Calculated properties

## CuPd [No. 187]
PET-OMAD-S (machine-learned potential) results
volume: 13.1 Å^3/atom
experiment: CuPd (Pm-3m): volume = 13.34 Å³/atom (diffraction)

## Cs2MgC2O6 [No. 166]
r²SCAN results
remark: doubtful: it relaxed to a cell whose proportions differ from the given one's by over 8%
CBM effective mass: 0.86 m0